DFT results

Compound	Space group	Case	Functional	Remark	Result	measured
AlAgNi	I4mm, No. 107	-	PBEsol	-	calculated electronic band gap 0.00 eV	-
alpha-AuTi	-	-	r2SCAN	-	mean atomic volume 16.8 Å³/atom	AuTi (Pm-3m): volume = 17.23 Å³/atom (diffraction)
zinc-blende GaP	F-43m	+1.5% biaxial strain in the (001) plane	PBEsol	-	ρ 4.090 g/cc; ⟨d_NN⟩ 2.368 Å; shortest P–neighbor distance in the first coordination shell 2.368 Å; longest P bond length in the first coordination shell 2.368 Å; lattice strain perpendicular to the (001) planes -1.352 %	unstrained GaP (zincblende, F-43m): density = 4138 kg/m³ (298 K)
GaAl2BN4	I-42m	-	PET-OMat-S (machine-learned potential)	-	Hill-averaged shear modulus G_H 145.4 GPa; isotropic Young's modulus in the Voigt–Reuss–Hill (VRH) scheme 355.8 GPa; elastic stiffness c11 343.9 GPa; elastic stiffness c12 151.4 GPa; elastic stiffness c13 151.3 GPa; elastic stiffness c33 336.1 GPa	-
AlB₂N₂P	P3m1, No. 156	-	LAK	-	enthalpy of formation -0.67 eV atom⁻¹	-
beta-tin	-	at a pressure of 4 GPa	PW91	-	basal-plane resistivity scaling figure of merit (ρ_0λ) 7.847 10⁻¹⁶ Ω m²; ρ × λ parallel to the c axis 9.355 10⁻¹⁶ Ω m²	-
TiNbC	R3m	-	PBEsol	-	elastic stiffness c13 115.4 GPa; elastic stiffness c33 273.9 GPa; elastic stiffness c44 10.88 GPa; Drude plasma energy ħω_p averaged over directions 4.445 eV; free-carrier plasma energy in the ab plane 4.274 eV; c-axis unscreened plasma energy 4.768 eV	-
mercury telluride	F4̄3m, No. 216	-	PBEsol	doubtful	mean coefficient of linear thermal expansion at T = 300 K 5.630 ×10⁻⁶ K⁻¹	linear thermal expansion coefficient = 4 10⁻⁶/K (zincblende, 300 K)
ordered Ta₀.₂₅Nb₀.₇₅	P4/mmm, No. 123	-	PBEsol	-	wavenumber of the lowest-lying optical phonon at the Brillouin zone centre (negative if imaginary) 100.3 cm-1; ρ_ab (phonon-limited, 300 K) 17.98 μΩ cm; phonon-limited resistivity along the c axis at 300 K 16.93 μΩ cm; λ_e-ph 1.199; electronic mean free path at T = 300 K 2.759 nm	-
CdBeSSe	P3m1, No. 156	under biaxial strain of -1.5% in the (0001) plane	PBE0@PBE	-	calculated smallest valence-to-conduction band gap at the same k-point 2.487 eV	-
Hf2ZrC2N	P3m1	-	PBEsol	-	intrinsic resistivity at 300 K 10.8 μΩ cm	-
PdAgSn2	P-3m1	on the lattice of PdNiSn2	optB86b-vdW	-	density of states within about 0.2 eV of the Fermi energy 0.301 states/eV per atom; average Fermi velocity 10.99 10⁵ m/s	-
AlPSe₄	I4̄, No. 82	-	vdW-DF-C09	-	enthalpy of formation -0.36 eV atom⁻¹	-
AgCuI2	I4/mcm	-	LDA	-	mean atomic volume 24.3 Å³/atom	-
InAlPAs	P3m1	-	PBEsol	-	elastic stiffness c33 140.9 GPa; elastic stiffness c44 27.71 GPa; Hill-averaged Poisson ratio 0.288; estimated Vickers hardness (empirical correlation) 5.175 GPa; polycrystalline P-wave velocity 5.191 km s⁻¹; shear sound speed (polycrystalline) 2.832 km s⁻¹	-
lead metaniobate	P3̄1m, No. 162	-	PBEsol	-	elastic stiffness c13 58.12 GPa; elastic stiffness c33 98.23 GPa; elastic stiffness c44 38.19 GPa; Hill-averaged Poisson ratio 0.316; polycrystalline P-wave velocity 5.022 km s⁻¹; shear sound speed (polycrystalline) 2.607 km s⁻¹	PbNb2O6 (Amm2): longitudinal speed of sound = 2.7 km/s (piezoelectric transducer material, density 5.9 g/cm3)